DFT results

crystal & symmetry & method & remark & enthalpy of formation [eV/atom] & measured \\
\hline
La$_{2}$NiLiSb$_{4}$ & P$\bar{4}$m2 & PET-OMat-S (machine-learned potential) & - & -0.8 & - \\
tantalum diboride & P6$_{3}$/mmc & r2SCAN & - & -0.7 & TaB2 (P6/mmm): formation enthalpy = -188.7 kJ/mol (298 K, fluorine bomb calorimetry) \\
InGa$_{4}$AlAs$_{6}$ & P3m1 & MS2 & doubtful: it includes the strain energy of another functional's geometry & -0.3 & - \\
In$_{3}$PAs$_{2}$ & Imm2 & PBEsol & - & -0.2 & - \\
ordered GaAs$_{0.625}$Sb$_{0.375}$ & Cm & PET-OMAD-S (machine-learned potential) & - & -0.2 & - \\
B19 WIr & - & LDA & doubtful: it includes the strain energy of another functional's geometry & -0.3 & - \\
NiAl2 & I4/mmm & PBEsol & - & -0.4 & - \\
TiV$_{3}$O$_{8}$ & P2/m & PBEsol & - & -2.6 & - \\
Cd3Ga2O6 & R3m & PBEsol & - & -1.3 & - \\
PbZrO2Se & P4/mmm & PBE & - & -1.9 & - \\
Zr$_{7}$NbC$_{4}$ & R3m & PBE & - & -0.7 & - \\
MnNbO$_{4}$ & Cmmm & PBEsol & not the ground state & -2.3 & - \\
CdSnO$_{2}$ & P4mm & rev-vdW-DF2 & - & -1.1 & - \\
Cu$_{3}$Co$_{2}$Ni & P$\bar{3}$m1 & PBEsol & - & 0.2 & - \\
B4N3Sb & P3m1 & LDA & doubtful: it includes the strain energy of another functional's geometry & -0.5 & - \\
Ta3VO10 & Pm & PBEsol & - & -2.7 & - \\
ordered Sn$_{0.5}$Ge$_{0.5}$Te$_{2}$ & P$\bar{3}$m1 & MACE-MPA-0 (machine-learned potential) & doubtful: it includes the strain energy of another functional's geometry & -0.1 & - \\
ordered Zr$_{0.25}$Ti$_{0.75}$Si & Cmc2$_{1}$ & RPBE & doubtful: it includes the strain energy of another functional's geometry & -0.8 & - \\
TaNb$_{5}$Mo$_{6}$Al$_{4}$ & C2 & SevenNet-l3i5 (machine-learned potential) & - & -0.2 & - \\
Ba$_{2}$SrSn$_{3}$O$_{9}$ & P$\bar{3}$m1 & r2SCAN & doubtful: it includes the strain energy of another functional's geometry & -2.5 & - \\
Ca$_{2}$TiSnO$_{6}$ & P4/mmm & PBE & - & -2.5 & - \\
CaPbSn2O6 & P4mm & PBEsol & - & -1.8 & - \\
Zn3P2 & Ia-3 & PBE & - & -0.2 & Zn3P2 (P42/nmc): formation enthalpy = -173 kJ/mol (give or take 0.022, from black phosphorus, at 298 K, from electromotive forces of galvanic cells) \\
TiNbCN & R3m & PBE+D2 & doubtful: it includes the strain energy of another functional's geometry & -1.2 & - \\